Calculated properties

Q: What does r2SCAN+rVV10 give for MgZnTeSe [R3m]?
A: The lattice thermal conductivity in its best direction at 300 K by the Boltzmann equation in r2SCAN is 15.03 W/(m K) and the rise in the lattice thermal conductivity in r2SCAN with dispersion forces at 300 K with one isotope of each element is 4.8 %.

Task: estimate the r2SCAN meta-GGA result for Ca3Al2C2O2 [R-3m] (temperature: 300, grain: 20).
Answer: lattice thermal conductivity in its best direction at 300 K by the Boltzmann equation in r2SCAN 17.13 W/(m K), mean lattice thermal conductivity with one isotope of each element at 300 K by the Boltzmann equation in r2SCAN 15.35 W/(m K), share of the heat-carrying phonons' scattering that is by four-phonon collisions at 300 K by the Boltzmann equation in r2SCAN 8.0 %, free path beyond which half of the heat is carried at 300 K by the Boltzmann equation in r2SCAN 21.5 nm, lattice thermal conductivity along a at 300 K by the Boltzmann equation in r2SCAN 17.13 W/(m K) and lattice thermal conductivity along b at 300 K by the Boltzmann equation in r2SCAN 17.13 W/(m K)

Task: estimate the r2SCAN+rVV10 result for α-magnesium silver antimonide (temperature: 300).
Answer: lattice thermal conductivity in its best direction at 300 K by the Boltzmann equation in r2SCAN 0.54 W/(m K), mean lattice thermal conductivity with one isotope of each element at 300 K by the Boltzmann equation in r2SCAN 0.52 W/(m K), share of the heat-carrying phonons' scattering that is by four-phonon collisions at 300 K by the Boltzmann equation in r2SCAN 24.4 %, free path beyond which half of the heat is carried at 300 K by the Boltzmann equation in r2SCAN 9.2 nm, lattice thermal conductivity along a at 300 K by the Boltzmann equation in r2SCAN 0.52 W/(m K) and lattice thermal conductivity along b at 300 K by the Boltzmann equation in r2SCAN 0.52 W/(m K)
In the lab, it shows a thermal conductivity of 0.85 W/(m K) (300 K, less the electrons' part, fit to measured lattice thermal conductivity).

Q: What does r2SCAN+rVV10 give for AlSnGeSb [R3m] (temperature: 300)?
A: The lattice thermal conductivity in its best direction at 300 K by the Boltzmann equation in r2SCAN is 28.08 W/(m K), the mean lattice thermal conductivity with one isotope of each element at 300 K by the Boltzmann equation in r2SCAN is 27.58 W/(m K), the share of the heat-carrying phonons' scattering that is by four-phonon collisions at 300 K by the Boltzmann equation in r2SCAN is 14.1 %, the free path beyond which half of the heat is carried at 300 K by the Boltzmann equation in r2SCAN is 191.8 nm, the lattice thermal conductivity along a at 300 K by the Boltzmann equation in r2SCAN is 28.08 W/(m K) and the lattice thermal conductivity along b at 300 K by the Boltzmann equation in r2SCAN is 28.08 W/(m K).

Q: What does r2SCAN meta-GGA give for In3AlO6 [R-3]?
A: The lattice thermal conductivity in its best direction at 300 K by the Boltzmann equation in r2SCAN is 13.62 W/(m K).

Task: estimate the r2SCAN meta-GGA result for LaCo3O6 [Cmcm] (temperature: 300).
Answer: lattice thermal conductivity in its best direction at 300 K by the Boltzmann equation in r2SCAN 49.61 W/(m K), mean lattice thermal conductivity with one isotope of each element at 300 K by the Boltzmann equation in r2SCAN 34.72 W/(m K), share of the heat-carrying phonons' scattering that is by four-phonon collisions at 300 K by the Boltzmann equation in r2SCAN 2.5 %, free path beyond which half of the heat is carried at 300 K by the Boltzmann equation in r2SCAN 41.9 nm, lattice thermal conductivity along a at 300 K by the Boltzmann equation in r2SCAN 41.02 W/(m K) and lattice thermal conductivity along b at 300 K by the Boltzmann equation in r2SCAN 49.61 W/(m K)

Q: What does r2SCAN meta-GGA give for IrSiSe [P21/c] (temperature: 300, grain: 20)?
A: The lattice thermal conductivity in its best direction at 300 K by the Boltzmann equation in r2SCAN is 27.27 W/(m K), the mean lattice thermal conductivity with one isotope of each element at 300 K by the Boltzmann equation in r2SCAN is 25.13 W/(m K), the share of the heat-carrying phonons' scattering that is by four-phonon collisions at 300 K by the Boltzmann equation in r2SCAN is 1.7 %, the free path beyond which half of the heat is carried at 300 K by the Boltzmann equation in r2SCAN is 161.8 nm, the lattice thermal conductivity along a at 300 K by the Boltzmann equation in r2SCAN is 21.73 W/(m K) and the lattice thermal conductivity along b at 300 K by the Boltzmann equation in r2SCAN is 27.27 W/(m K).

Task: estimate the r2SCAN meta-GGA result for SrZrN2 [R-3m] (temperature: 300).
Answer: lattice thermal conductivity in its best direction at 300 K by the Boltzmann equation in r2SCAN 4.86 W/(m K), mean lattice thermal conductivity with one isotope of each element at 300 K by the Boltzmann equation in r2SCAN 4.48 W/(m K), share of the heat-carrying phonons' scattering that is by four-phonon collisions at 300 K by the Boltzmann equation in r2SCAN 24.6 %, free path beyond which half of the heat is carried at 300 K by the Boltzmann equation in r2SCAN 5.0 nm, lattice thermal conductivity along a at 300 K by the Boltzmann equation in r2SCAN 4.86 W/(m K) and lattice thermal conductivity along b at 300 K by the Boltzmann equation in r2SCAN 4.86 W/(m K)

Q: What does r2SCAN+rVV10 give for ordered CdSe1.5S0.5 [P21] (temperature: 300)?
A: The lattice thermal conductivity in its best direction at 300 K by the Boltzmann equation in r2SCAN is 1.72 W/(m K), the mean lattice thermal conductivity with one isotope of each element at 300 K by the Boltzmann equation in r2SCAN is 1.65 W/(m K), the share of the heat-carrying phonons' scattering that is by four-phonon collisions at 300 K by the Boltzmann equation in r2SCAN is 12.4 %, the free path beyond which half of the heat is carried at 300 K by the Boltzmann equation in r2SCAN is 28.0 nm, the lattice thermal conductivity along a at 300 K by the Boltzmann equation in r2SCAN is 1.66 W/(m K) and the lattice thermal conductivity along b at 300 K by the Boltzmann equation in r2SCAN is 1.63 W/(m K).

Q: What does r2SCAN meta-GGA give for BeNb2SiO8 [I-4m2] (temperature: 300)?
A: The lattice thermal conductivity in its best direction at 300 K by the Boltzmann equation in r2SCAN is 10.96 W/(m K), the mean lattice thermal conductivity with one isotope of each element at 300 K by the Boltzmann equation in r2SCAN is 10.15 W/(m K), the share of the heat-carrying phonons' scattering that is by four-phonon collisions at 300 K by the Boltzmann equation in r2SCAN is 5.4 %, the free path beyond which half of the heat is carried at 300 K by the Boltzmann equation in r2SCAN is 31.4 nm, the lattice thermal conductivity along a at 300 K by the Boltzmann equation in r2SCAN is 10.96 W/(m K) and the lattice thermal conductivity along b at 300 K by the Boltzmann equation in r2SCAN is 10.96 W/(m K).

Task: estimate the r2SCAN+rVV10 result for MgSb2 [I4122] (temperature: 300).
Answer: lattice thermal conductivity in its best direction at 300 K by the Boltzmann equation in r2SCAN 4.24 W/(m K), mean lattice thermal conductivity with one isotope of each element at 300 K by the Boltzmann equation in r2SCAN 3.51 W/(m K), share of the heat-carrying phonons' scattering that is by four-phonon collisions at 300 K by the Boltzmann equation in r2SCAN 11.3 %, free path beyond which half of the heat is carried at 300 K by the Boltzmann equation in r2SCAN 52.7 nm, lattice thermal conductivity along a at 300 K by the Boltzmann equation in r2SCAN 3.09 W/(m K) and lattice thermal conductivity along b at 300 K by the Boltzmann equation in r2SCAN 3.09 W/(m K)

Task: estimate the r2SCAN meta-GGA result for ZnGa2SiN4 [I-42m] (temperature: 300, grain: 20).
Answer: lattice thermal conductivity in its best direction at 300 K by the Boltzmann equation in r2SCAN 74.04 W/(m K), mean lattice thermal conductivity with one isotope of each element at 300 K by the Boltzmann equation in r2SCAN 79.86 W/(m K), share of the heat-carrying phonons' scattering that is by four-phonon collisions at 300 K by the Boltzmann equation in r2SCAN 3.3 %, free path beyond which half of the heat is carried at 300 K by the Boltzmann equation in r2SCAN 403.9 nm, lattice thermal conductivity along a at 300 K by the Boltzmann equation in r2SCAN 74.04 W/(m K) and lattice thermal conductivity along b at 300 K by the Boltzmann equation in r2SCAN 74.04 W/(m K)